Computed values

PBE predicts that Ni5BiAs (Fd-3m) has a mean atomic volume of 13.9 A^3/atom.
PET-OMAD-S (machine-learned potential) gives Co2ZrSi6 (cobalt zirconium silicide) (P-3m1, trigonal) (biaxial ε∥ = +2%, (11-20) plane) a mean atomic volume of 14.7 A^3/atom.
MACE-MPA-0 (machine-learned potential) predicts that cubic perovskite monostrontium ruthenate (pressurized to 5 GPa) has a mean atomic volume of 12.3 A^3/atom. Experiment gives SrRuO3 (Pnma) at ambient pressure a volume of 12.08 Å³/atom (diffraction).
r²SCAN predicts that hcp zirconium has a mean atomic volume of 23.5 A^3/atom. Measurements on it find a volume of 23.28 Å³/atom (diffraction).
PBE predicts that dicobalt silicate (Co2SiO4) (Fd-3m, cubic) ([001] axis strained uniaxially by -2%) has a mean atomic volume of 9.6 A^3/atom. Experimentally, unstrained Co2SiO4 (Pnma) has a volume of 10.62 Å³/atom (diffraction).
PET-OMat-S (machine-learned potential) predicts that NaLi2F3 (sodium lithium fluoride) (Immm, orthorhombic) (pressurized to 4.5 GPa) has a mean atomic volume of 9.4 A^3/atom.
LDA gives NbSe2F (Amm2, orthorhombic) a mean atomic volume of 25.3 A^3/atom.
rigid-ion Morse (force field) gives strontium titanium trioxide (SrTiO3) (P4mm, tetragonal) a mean atomic volume of 12.1 A^3/atom. Measurements on SrTiO3 (Pm-3m) find a volume of 11.91 Å³/atom (diffraction).
Buckingham (force field) gives anatase titanium(IV) oxide (biaxial ε∥ = -2%, (110) plane) a mean atomic volume of 11.1 A^3/atom. In the lab, unstrained TiO2 (I41/amd) shows a volume of 11.37 Å³/atom (298 K, diffraction).
r²SCAN gives NiRu2Ge2Si (P3m1, trigonal) (pressurized to 12 GPa) a mean atomic volume of 12.4 A^3/atom.
PBEsol gives CdPbZr2S6 (Pmm2) a mean atomic volume of 25.6 A^3/atom.
GFN1-xTB (tight binding) predicts that Pb5STe4 (I4/mmm) has a mean atomic volume of 28.7 A^3/atom.
PET-OMAD-S (machine-learned potential) predicts that ZrTiO4 (I-4m2) (-1.2% uniaxial strain along [110]) has a mean atomic volume of 12.7 A^3/atom.
PET-OMat-S (machine-learned potential) predicts that YSi2NbO8 (I-4m2, tetragonal) has a mean atomic volume of 11.4 A^3/atom.
SevenNet-0 (machine-learned potential) gives PbTi2SnO6 (Fm-3m) a mean atomic volume of 12.4 A^3/atom.
PBEsol predicts that Mo3CrN4 (molybdenum chromium nitride) (C2/m, monoclinic) ([0001] axis strained uniaxially by +0.5%) has a mean atomic volume of 9.4 A^3/atom.
PBEsol gives W2MoN3 (tungsten molybdenum nitride) (P-6m2, hexagonal) a mean atomic volume of 10.1 A^3/atom.
PBEsol gives InGa2N3 (indium gallium nitride) (P3m1, trigonal) (biaxial ε∥ = +3%, (0001) plane) a mean atomic volume of 13.2 A^3/atom.
PBEsol predicts that Ta4Co7Cu (C2/m) (-0.5% biaxial strain in the (100) plane) has a mean atomic volume of 12.3 A^3/atom.
SevenNet-0 (machine-learned potential) gives PbZnTe2 (lead zinc telluride) (I4/mcm, tetragonal) a mean atomic volume of 29.7 A^3/atom.
LDA gives GeSi5C6 (P3m1) (-3% uniaxial strain along [11-20]) a mean atomic volume of 10.3 A^3/atom.
LDA predicts that cubic cesium tribromogermanate (Pm-3m, cubic) has a mean atomic volume of 31.5 A^3/atom.
EAM (force field) predicts that Mo2Ni (Fm-3m) has a mean atomic volume of 17.2 A^3/atom.
rev-vdW-DF2 gives CdI2-type hafnium(IV) selenide a mean atomic volume of 24.8 A^3/atom.